First-principles data

Task: estimate the DFT (r2SCAN) result for barium strontium germanide (Ba<sub>3</sub>Sr<sub>2</sub>Ge<sub>3</sub>) in #46.
Answer: mean atomic volume 36.1 Å3/atom

Task: estimate the r²SCAN+rVV10 result for titanium tin oxide (TiSnO<sub>4</sub>) in #119.
Answer: mean atomic volume 12.5 Å3/atom

Task: estimate the r²SCAN+D4 result for Cu<sub>4</sub>SI<sub>2</sub> in #4.
Answer: mean atomic volume 21.8 Å3/atom

Q: What does DFT (r2SCAN) give for ScAu<sub>2</sub> intermetallic in #139?
A: The mean atomic volume is 18.3 Å3/atom.

Q: What does DFT (r2SCAN) give for sodium cobalt sulfide (Na<sub>2</sub>CoS<sub>2</sub>) in #72?
A: The mean atomic volume is 20.2 Å3/atom.

Task: estimate the hybrid DFT (HSE06) result for KClF in #139.
Answer: mean atomic volume 22.9 Å3/atom

Q: What does DFT (r2SCAN) give for CsLuO2 in P63mc?
A: The mean atomic volume is 17.8 Å3/atom.

Q: What does DFT (r2SCAN) give for zirconium nickel phosphide (ZrNi<sub>2</sub>P<sub>2</sub>) in #139?
A: The mean atomic volume is 12.9 Å3/atom.

Task: estimate the DFT (r2SCAN) result for Hg(SCN)2 in C2/m.
Answer: mean atomic volume 20.6 Å3/atom
In experiments on it, the volume is 20.12 Å³/atom (diffraction).

Task: estimate the DFT (r2SCAN) result for huntite-type terbium aluminum borate.
Answer: mean atomic volume 9.0 Å3/atom
Experiment gives it a volume of 9.06 Å³/atom (100 K, diffraction).

Q: What does DFT (r2SCAN) give for YSc2Te3 in P63/mmc?
A: The mean atomic volume is 26.8 Å3/atom.

Q: What does rev-vdW-DF2 give for rock salt potassium hydride?
A: The mean atomic volume is 22.3 Å3/atom.
As measured, it has a volume of 23.15 Å³/atom (diffraction).

Task: estimate the DFT (r2SCAN) result for pyrite iridium ditelluride.
Answer: mean atomic volume 22.9 Å3/atom
Experiment gives IrTe2 (C2) a volume of 23.77 Å³/atom (100 K, diffraction).

Task: estimate the DFT (r2SCAN) result for LiCaNi2N2 in P-4m2.
Answer: mean atomic volume 12.6 Å3/atom

Task: estimate the DFT (LDA) result for magnesium tin sulfide (Mg<sub>2</sub>SnS<sub>4</sub>) in #139.
Answer: mean atomic volume 19.4 Å3/atom

Q: What does r²SCAN+D4 give for gallium hafnium selenide (Ga<sub>2</sub>HfSe<sub>4</sub>) in #164?
A: The mean atomic volume is 25.1 Å3/atom.